DFT results

PBEsol predicts that Ir2PtNi in I-4m2 has a calculated band gap of 0.00 eV.
HSE06 gives AuCaSrSb in F-43m (in the unit cell of SrCaAuBi) a calculated band gap of 0.67 eV.
HSE06 gives RbIF in I4/mmm a calculated band gap of 2.56 eV.
vdW-DF3-opt2 predicts that In5CuY in P4/mmm has a calculated band gap of 0.00 eV.
r2SCAN gives zinc-blende ZnS (+1.6% (110) biaxial strain, out-of-plane dimension fixed) a calculated band gap of 2.50 eV. When ZnS (sphalerite, F-43m) is measured, the band gap is 3.8 eV (p-type).
PBEsol+U+SOC gives C2CuN2S2 in P2_1/c a calculated band gap of 0.47 eV. In experiments on C2CuN2S2 (P-1), the optical gap is 1.3 eV (give or take 0.1, at an unstated temperature, by diffuse reflectance, on a powder).
HSE06 gives Sc2Mn3Ir in R-3m (remark: doubtful: it relaxed to a cell whose proportions differ from the given one's by over 8%) a calculated band gap of 0.00 eV.
r2SCAN+SOC predicts that WZrN in Imma (in the unit cell of TiWN) has a calculated band gap of 0.00 eV.